Computed values

rev-vdW-DF2 gives monoclinic Cl3 Sc1 in C2/m, No. 12 (under 2 GPa) a theoretical density of 2.736 g/cm3, an average nearest-neighbor distance of 2.469 angstrom and an average distance from the Sc site to its 4 nearest neighbors of 2.469 angstrom. As measured, Cl3 Sc1 (rhombohedral, R-3) at ambient pressure has a density of 2.39 g/cm³ (298 K, X-ray density).
r2SCAN meta-GGA gives TaNbSe5 in Pm a theoretical density of 5.577 g/cm3, an average nearest-neighbor distance of 2.504 angstrom, a cell parameter a of 5.146 angstrom, a lattice constant b of 4.984 angstrom, a c-axis lattice parameter of 8.177 angstrom and a conventional unit cell angle β of 108.3 degrees.
r2SCAN meta-GGA predicts that V4Fe4Zn3Cu in I4mm (remark: doubtful) has a theoretical density of 7.605 g/cm3, an average nearest-neighbor distance of 2.471 angstrom, a cell parameter a of 4.169 angstrom, a c-axis lattice parameter of 17.25 angstrom and an average distance from the Fe site to its 14 nearest neighbors of 2.691 angstrom.
r2SCAN meta-GGA predicts that orthorhombic Li3 P1 Se4 in Pmn2₁, No. 31 has a theoretical density of 3.291 g/cm3, an average nearest-neighbor distance of 2.327 angstrom, a cell parameter a of 8.185 angstrom, a lattice constant b of 6.921 angstrom, a c-axis lattice parameter of 6.550 angstrom and an average distance from the Li site to its 4 nearest neighbors of 2.571 angstrom.
HSE06 hybrid DFT gives rock-salt YN ([001] axis strained uniaxially by -1%) a theoretical density of 5.910 g/cm3, an average nearest-neighbor distance of 2.416 angstrom, a shortest Y nearest-neighbour distance of 2.416 angstrom, a distance from Y to its farthest first-shell neighbor of 2.446 angstrom and an average lateral strain of 0.217 %. When unstrained YN (cubic, Fm-3m) is measured, the density is 5.9 g/cm³ (theoretical (fully dense) density).
DFT (PBEsol) predicts that U3Si2Ge2 in I4/mmm has a theoretical density of 11.56 g/cm3, an average nearest-neighbor distance of 2.459 angstrom, a cell parameter a of 3.819 angstrom, a c-axis lattice parameter of 18.04 angstrom and a first-shell ⟨d⟩ at the Ge site of 2.430 angstrom.
DFT (PBEsol) gives tetragonal Hg2 Pb2 Te5 Zn1 in I4̄m2, No. 119 a theoretical density of 6.733 g/cm3, an average nearest-neighbor distance of 2.836 angstrom, a cell parameter a of 4.623 angstrom, a c-axis lattice parameter of 35.06 angstrom and an average distance from the Pb site to its 4 nearest neighbors of 3.111 angstrom.
r2SCAN meta-GGA gives tetragonal Hg1 La2 O2 Pd1 Sb2 in P4̄m2, No. 115 a theoretical density of 8.048 g/cm3, an average nearest-neighbor distance of 2.607 angstrom, a cell parameter a of 4.178 angstrom, a c-axis lattice parameter of 10.17 angstrom and an average distance from the Hg site to its 8 nearest neighbors of 2.886 angstrom.
DFT (PBEsol) gives tetragonal Hg4 S1 Se2 Te1 in P4̄m2, No. 115 a theoretical density of 7.900 g/cm3, an average nearest-neighbor distance of 2.649 angstrom, a cell parameter a of 4.381 angstrom, a c-axis lattice parameter of 12.27 angstrom and an average distance from the Hg site to its 4 nearest neighbors of 2.676 angstrom.
HSE06 hybrid DFT gives rhombohedral Al3 B1 N5 Sc1 in R3m, No. 160 a theoretical density of 3.346 g/cm3, an average nearest-neighbor distance of 1.810 angstrom, a cell parameter a of 3.064 angstrom, a c-axis lattice parameter of 37.86 angstrom and an average distance from the Sc site to its 4 nearest neighbors of 2.025 angstrom.
rev-vdW-DF2 predicts that monoclinic Se4 Te2 W3 in Cm, No. 8 (under 4.5 GPa) has a theoretical density of 10.07 g/cm3, an average nearest-neighbor distance of 2.556 angstrom and an average distance from the W site to its 6 nearest neighbors of 2.636 angstrom.
r2SCAN meta-GGA predicts that tetragonal Ni2 Rh1 W1 in I4/mmm, No. 139 has a theoretical density of 13.42 g/cm3, an average nearest-neighbor distance of 2.587 angstrom, a cell parameter a of 3.658 angstrom, a c-axis lattice parameter of 7.472 angstrom and an average distance from the Rh site to its 12 nearest neighbors of 2.605 angstrom.
r2SCAN meta-GGA gives trigonal Al2 Hf2 Li1 Ni3 in P3m1, No. 156 a theoretical density of 8.486 g/cm3, an average nearest-neighbor distance of 2.494 angstrom, a cell parameter a of 4.114 angstrom, a c-axis lattice parameter of 7.929 angstrom and an average distance from the Li site to its 11 nearest neighbors of 2.664 angstrom.
DFT (PBEsol) predicts that Zn2SSe in P3m1 has a theoretical density of 4.824 g/cm3, an average nearest-neighbor distance of 2.352 angstrom, a cell parameter a of 3.881 angstrom, a c-axis lattice parameter of 6.380 angstrom and an average distance from the Zn site to its 4 nearest neighbors of 2.383 angstrom.
DFT (PBEsol) gives monoclinic Ni2 Pd1 in P2/m, No. 10 a theoretical density of 10.39 g/cm3, an average nearest-neighbor distance of 2.487 angstrom, a cell parameter a of 4.384 angstrom, a lattice constant b of 2.607 angstrom, a c-axis lattice parameter of 6.263 angstrom and a conventional unit cell angle β of 92.68 degrees.
DFT (PBEsol) gives hexagonal Hg1 Sb1 Zn1 in P6₃mc, No. 186 a theoretical density of 9.066 g/cm3, an average nearest-neighbor distance of 2.810 angstrom, a cell parameter a of 4.155 angstrom, a c-axis lattice parameter of 9.500 angstrom and an average distance from the Hg site to its 7 nearest neighbors of 2.936 angstrom.
r2SCAN meta-GGA gives monoclinic Ba1 Ga2 Mg1 P4 Sr1 in Cm, No. 8 a theoretical density of 4.119 g/cm3, an average nearest-neighbor distance of 2.573 angstrom, a cell parameter a of 15.43 angstrom, a lattice constant b of 3.907 angstrom, a c-axis lattice parameter of 7.247 angstrom and a conventional unit cell angle β of 108.9 degrees.
DFT (PBEsol) gives FeCo3Au3 in Cm a theoretical density of 14.40 g/cm3, an average nearest-neighbor distance of 2.489 angstrom, a cell parameter a of 11.15 angstrom, a lattice constant b of 2.751 angstrom, a c-axis lattice parameter of 6.590 angstrom and a conventional unit cell angle β of 109.9 degrees.
r2SCAN meta-GGA predicts that Tl2RhF6 in Fm-3m (-1% uniaxial strain along [110]) has a theoretical density of 6.694 g/cm3, an average nearest-neighbor distance of 2.149 angstrom, a shortest Rh nearest-neighbour distance of 1.902 angstrom, a distance from Rh to its farthest first-shell neighbor of 1.957 angstrom and an average lateral strain of 1.696 %.
r2SCAN meta-GGA predicts that monoclinic Te4 V2 Zr1 in Cm, No. 8 has a theoretical density of 6.358 g/cm3, an average nearest-neighbor distance of 2.811 angstrom, a cell parameter a of 14.59 angstrom, a lattice constant b of 4.045 angstrom, a c-axis lattice parameter of 7.019 angstrom and a conventional unit cell angle β of 117.5 degrees.
r2SCAN meta-GGA predicts that monoclinic C1 Pb3 Si1 in Cm, No. 8 has a theoretical density of 8.332 g/cm3, an average nearest-neighbor distance of 2.389 angstrom, a cell parameter a of 12.87 angstrom, a lattice constant b of 3.662 angstrom, a c-axis lattice parameter of 11.26 angstrom and a conventional unit cell angle β of 96.16 degrees.
r2SCAN meta-GGA gives Ir5Pt3Ni2 in Cm (Cm order with 48% unlike pairs) a theoretical density of 19.90 g/cm3, an average nearest-neighbor distance of 2.612 angstrom, a cell parameter a of 21.73 angstrom, a lattice constant b of 2.719 angstrom, a c-axis lattice parameter of 4.710 angstrom and a conventional unit cell angle β of 93.91 degrees.
HSE06 hybrid DFT gives chalcopyrite LiInSe₂ a theoretical density of 4.417 g/cm3, an average nearest-neighbor distance of 2.566 angstrom, a cell parameter a of 5.990 angstrom, a c-axis lattice parameter of 11.72 angstrom and an average distance from the In site to its 4 nearest neighbors of 2.594 angstrom. In the lab, LiInSe2 (I-42d) shows a = 5.807, c = 11.81 Å (powder). In the lab, LiInSe2 (orthorhombic, Pna21) shows a density of 4.47 g/cm³.
DFT (PBEsol) gives Pt2Co3 in P-3m1 a theoretical density of 13.14 g/cm3, an average nearest-neighbor distance of 2.428 angstrom, a cell parameter a of 4.059 angstrom, a c-axis lattice parameter of 5.021 angstrom and a first-shell ⟨d⟩ at the Co site of 2.656 angstrom.
r2SCAN meta-GGA gives tetragonal Ba1 Ge3 Ni1 in I4mm, No. 107 a theoretical density of 6.793 g/cm3, an average nearest-neighbor distance of 2.622 angstrom, a cell parameter a of 4.467 angstrom, a c-axis lattice parameter of 10.14 angstrom and an average distance from the Ni site to its 5 nearest neighbors of 2.450 angstrom.
HSE06 hybrid DFT predicts that tetragonal Ba1 Bi1 Ca1 F1 in P4/nmm, No. 129 has a theoretical density of 5.467 g/cm3, an average nearest-neighbor distance of 2.956 angstrom, a cell parameter a of 4.988 angstrom, a c-axis lattice parameter of 9.898 angstrom and an average distance from the Ca site to its 8 nearest neighbors of 3.355 angstrom.
r2SCAN meta-GGA predicts that LaLiCu2Ni2 in P-3m1 has a theoretical density of 6.888 g/cm3, an average nearest-neighbor distance of 2.510 angstrom, a cell parameter a of 4.046 angstrom, a c-axis lattice parameter of 6.636 angstrom and an average distance from the Li site to its 12 nearest neighbors of 2.644 angstrom.
HSE06 hybrid DFT gives tetragonal Bi2 O1 S1 Sr5 in P4/mmm, No. 123 a theoretical density of 5.286 g/cm3, an average nearest-neighbor distance of 2.913 angstrom, a cell parameter a of 4.913 angstrom, a c-axis lattice parameter of 11.77 angstrom and an average distance from the S site to its 2 nearest neighbors of 2.879 angstrom.
r2SCAN meta-GGA gives hexagonal Cu2 Si1 Zr1 in P6₃/mmc, No. 194 a theoretical density of 7.014 g/cm3, an average nearest-neighbor distance of 2.497 angstrom, a cell parameter a of 4.024 angstrom, a c-axis lattice parameter of 8.320 angstrom and an average distance from the Si site to its 6 nearest neighbors of 2.433 angstrom.
r2SCAN meta-GGA gives LaAlRu2O6 in R3 a theoretical density of 6.927 g/cm3, an average nearest-neighbor distance of 1.970 angstrom, a cell parameter a of 5.353 angstrom, a c-axis lattice parameter of 13.45 angstrom and an average distance from the Al site to its 6 nearest neighbors of 1.912 angstrom.
DFT (PBEsol) gives monoclinic Ge2 Lu2 Te7 in C2/m, No. 12 a theoretical density of 6.102 g/cm3, an average nearest-neighbor distance of 2.687 angstrom, a cell parameter a of 10.08 angstrom, a lattice constant b of 11.47 angstrom, a c-axis lattice parameter of 6.625 angstrom and a conventional unit cell angle β of 99.33 degrees.
r2SCAN meta-GGA predicts that tetragonal Ge4 Lu1 Ti1 Zr4 in P4/m, No. 83 has a theoretical density of 7.530 g/cm3, an average nearest-neighbor distance of 2.725 angstrom, a cell parameter a of 7.147 angstrom, a c-axis lattice parameter of 3.791 angstrom and an average distance from the Lu site to its 4 nearest neighbors of 2.834 angstrom.